DFT results

compound; functional; volume [Å³/atom]; observed
A15 trimolybdenum silicide; PBE+rVV10L; 14.7; volume 14.61 Å³/atom (diffraction)